DFT results

r2SCAN+rVV10 predicts that BiCuO2 (P21/m) has a dω/dP of the highest-frequency phonon of 5.7 cm-1/GPa, a Grüneisen parameter of the highest-frequency mode of 0.46, a lowest mode Grüneisen parameter γi, excluding modes below 50 cm-1 of -0.68 and a bulk modulus B of 53 GPa. r2SCAN+rVV10 predicts that AuCrTe4 (P2/m) has a dω/dP of the highest-frequency phonon of 5.1 cm-1/GPa, a Grüneisen parameter of the highest-frequency mode of 0.72, a lowest mode Grüneisen parameter γi, excluding modes below 50 cm-1 of -0.2 and a bulk modulus B of 34 GPa. DFT (r2SCAN) gives Al7Ag2Ca3 (R-3m, rhombohedral) a dω/dP of the highest-frequency phonon of 10.4 cm-1/GPa, a Grüneisen parameter of the highest-frequency mode of 1.97, a lowest mode Grüneisen parameter γi, excluding modes below 50 cm-1 of 0.62 and a bulk modulus B of 69 GPa. DFT (r2SCAN) predicts that CsCl-type RhHf has a dω/dP of the highest-frequency phonon of 2.2 cm-1/GPa, a Grüneisen parameter of the highest-frequency mode of 2.90, a lowest mode Grüneisen parameter γi, excluding modes below 50 cm-1 of 2.9 and a bulk modulus B of 188 GPa. r2SCAN+U gives LTO NiLa2O4 a dω/dP of the highest-frequency phonon of 8.5 cm-1/GPa, a Grüneisen parameter of the highest-frequency mode of 1.71, a lowest mode Grüneisen parameter γi, excluding modes below 50 cm-1 of -2.3 and a bulk modulus B of 139 GPa. r2SCAN+U gives RbVF4·2H2O (C2/c, monoclinic) a dω/dP of the highest-frequency phonon of -11.9 cm-1/GPa, a Grüneisen parameter of the highest-frequency mode of -0.08, a lowest mode Grüneisen parameter γi, excluding modes below 50 cm-1 of -0.23 and a bulk modulus B of 23 GPa. DFT (r2SCAN) gives inverse spinel dizinc stannate (P4122, tetragonal) a dω/dP of the highest-frequency phonon of 5.0 cm-1/GPa, a Grüneisen parameter of the highest-frequency mode of 1.26, a lowest mode Grüneisen parameter γi, excluding modes below 50 cm-1 of -0.2 and a bulk modulus B of 165 GPa. As measured, Zn2SnO4 (inverse cubic spinel, Fd-3m) has a bulk modulus of 150 GPa (300 K, high-pressure synchrotron powder XRD). DFT (r2SCAN) predicts that ruthenium monoboride (Immm, orthorhombic) has a dω/dP of the highest-frequency phonon of 3.3 cm-1/GPa, a Grüneisen parameter of the highest-frequency mode of 1.23, a lowest mode Grüneisen parameter γi, excluding modes below 50 cm-1 of 1.22 and a bulk modulus B of 299 GPa. When RuB (P-6m2) is measured, the bulk modulus is 261 GPa (powder). DFT (r2SCAN) predicts that AlPt2 (Pnma, orthorhombic) has a dω/dP of the highest-frequency phonon of 2.9 cm-1/GPa, a Grüneisen parameter of the highest-frequency mode of 1.99, a lowest mode Grüneisen parameter γi, excluding modes below 50 cm-1 of 1.9 and a bulk modulus B of 223 GPa. DFT (r2SCAN) gives PtMgSi (Pnma, orthorhombic) a dω/dP of the highest-frequency phonon of 6.1 cm-1/GPa, a Grüneisen parameter of the highest-frequency mode of 2.00, a lowest mode Grüneisen parameter γi, excluding modes below 50 cm-1 of 1.3 and a bulk modulus B of 128 GPa. r2SCAN+rVV10 predicts that InBi3S6 (R3m, rhombohedral) has a dω/dP of the highest-frequency phonon of 4.8 cm-1/GPa, a Grüneisen parameter of the highest-frequency mode of 0.53, a lowest mode Grüneisen parameter γi, excluding modes below 50 cm-1 of -0.06 and a bulk modulus B of 31 GPa. DFT (r2SCAN) predicts that RuAgO3 (R-3, rhombohedral) has a dω/dP of the highest-frequency phonon of 2.3 cm-1/GPa, a Grüneisen parameter of the highest-frequency mode of 0.38, a lowest mode Grüneisen parameter γi, excluding modes below 50 cm-1 of 0.15 and a bulk modulus B of 102 GPa. r2SCAN+rVV10 predicts that Hg4Te2SeS (I-42m, tetragonal) has a dω/dP of the highest-frequency phonon of 8.3 cm-1/GPa, a Grüneisen parameter of the highest-frequency mode of 1.73, a lowest mode Grüneisen parameter γi, excluding modes below 50 cm-1 of 1.3 and a bulk modulus B of 49 GPa. DFT (r2SCAN) predicts that orthorhombic perovskite strontium zirconium trioxide (Pnma, orthorhombic) has a dω/dP of the highest-frequency phonon of 5.5 cm-1/GPa, a Grüneisen parameter of the highest-frequency mode of 1.12, a lowest mode Grüneisen parameter γi, excluding modes below 50 cm-1 of 0.33 and a bulk modulus B of 160 GPa. In the lab, it shows a bulk modulus of 157 GPa (powder, quoted from McKnight et al. and Knight and Bull). DFT (r2SCAN) gives Ga2Ti6N (P4/mmm, tetragonal) a dω/dP of the highest-frequency phonon of 7.3 cm-1/GPa, a Grüneisen parameter of the highest-frequency mode of 1.59, a lowest mode Grüneisen parameter γi, excluding modes below 50 cm-1 of 0.9 and a bulk modulus B of 141 GPa. r2SCAN+rVV10 gives AgCd2GaTe4 (I-42m) a dω/dP of the highest-frequency phonon of 6.7 cm-1/GPa, a Grüneisen parameter of the highest-frequency mode of 1.53, a lowest mode Grüneisen parameter γi, excluding modes below 50 cm-1 of -0.8 and a bulk modulus B of 46 GPa. DFT (r2SCAN) predicts that Li2NaSb (Fm-3m, cubic) has a dω/dP of the highest-frequency phonon of 12.1 cm-1/GPa, a Grüneisen parameter of the highest-frequency mode of 1.25, a lowest mode Grüneisen parameter γi, excluding modes below 50 cm-1 of 1.25 and a bulk modulus B of 31 GPa. r2SCAN+rVV10 gives Ba2ZrSe2S2 (I4/mmm) a dω/dP of the highest-frequency phonon of 13.1 cm-1/GPa, a Grüneisen parameter of the highest-frequency mode of 2.17, a lowest mode Grüneisen parameter γi, excluding modes below 50 cm-1 of 0.5 and a bulk modulus B of 58 GPa. DFT (r2SCAN) gives Heusler InPd2Lu (Fm-3m, cubic) a dω/dP of the highest-frequency phonon of 2.9 cm-1/GPa, a Grüneisen parameter of the highest-frequency mode of 2.60, a lowest mode Grüneisen parameter γi, excluding modes below 50 cm-1 of 2.0 and a bulk modulus B of 123 GPa. r2SCAN+rVV10 gives AgMnP2S6 (C2) a dω/dP of the highest-frequency phonon of 3.9 cm-1/GPa, a Grüneisen parameter of the highest-frequency mode of 0.17, a lowest mode Grüneisen parameter γi, excluding modes below 50 cm-1 of 0.1 and a bulk modulus B of 25 GPa. r2SCAN+rVV10 predicts that stannous telluride (R3m, rhombohedral) has a dω/dP of the highest-frequency phonon of -15.8 cm-1/GPa, a Grüneisen parameter of the highest-frequency mode of -9.20, a lowest mode Grüneisen parameter γi, excluding modes below 50 cm-1 of -9.2 and a bulk modulus B of 36 GPa. In the lab, SnTe (NaCl type, Fm-3m) shows a bulk modulus of 42 GPa (mean cation polyhedral modulus, equals crystal's by symmetry). DFT (r2SCAN) predicts that MgCa2TeO6 (P21/c, monoclinic) has a dω/dP of the highest-frequency phonon of 6.2 cm-1/GPa, a Grüneisen parameter of the highest-frequency mode of 1.17, a lowest mode Grüneisen parameter γi, excluding modes below 50 cm-1 of 0.64 and a bulk modulus B of 141 GPa. DFT (r2SCAN) predicts that calcium zinc oxysulfide (P63mc, hexagonal) has a dω/dP of the highest-frequency phonon of 6.5 cm-1/GPa, a Grüneisen parameter of the highest-frequency mode of 0.82, a lowest mode Grüneisen parameter γi, excluding modes below 50 cm-1 of 0.5 and a bulk modulus B of 78 GPa. DFT (r2SCAN) gives InSc4N3 (P63/mmc, hexagonal) a dω/dP of the highest-frequency phonon of 4.5 cm-1/GPa, a Grüneisen parameter of the highest-frequency mode of 1.08, a lowest mode Grüneisen parameter γi, excluding modes below 50 cm-1 of 1.03 and a bulk modulus B of 142 GPa.